Computed values

NbSiBr6Cl2 [C2/m] by r2SCAN+rVV10 -> D_calc 3.30 g/cc, energy above the lowest-energy combination of other phases 42 meV atom⁻¹, cohesive energy 3.39 eV per atom
InTaO4 [Pnc2] by r2SCANh -> formation energy per atom -2.62 eV per atom
SnLi2Se3 [P6322] by r2SCAN+rVV10 -> atomic volume 20.1 Å3/atom; vs measured: SnLi2Se3 (Cc): volume 25.08 Å³/atom (173 K, diffraction)
Li5OBr3 [Pmm2] by GGA-PBE -> atomic volume 18.1 Å3/atom
Cu3PO4 [R3c] by r²SCAN -> calculated band gap 1.24 eV
CuTbO2 [P63/mmc] by r²SCAN (remark: 4f moments left out) -> magnetization M 0.00 Bohr magnetons per atom
MoVKF6 [P42/mmc] by r2SCAN+U -> calculated band gap 2.90 eV
NaCuMnSe2 [P21/m] by GGA-PBE -> formation energy per atom -0.59 eV per atom
BaTlI3 [Pnma] by r2SCAN+rVV10 -> formation energy per atom -1.53 eV per atom
RuP4 [C2/c] by r²SCAN -> atomic volume 15.6 Å3/atom; vs measured: RuP4 (P-1): volume 15.44 Å³/atom (diffraction)
NbLi3S4 [I-42m] by r²SCAN -> magnetization M 0.00 Bohr magnetons per atom
MnNaP [P4/nmm] by a test of r2SCAN's magnetic order (no splitting calculated) -> mean altermagnetic spin-splitting energy calculated with the HSE06 hybrid functional 0.000 eV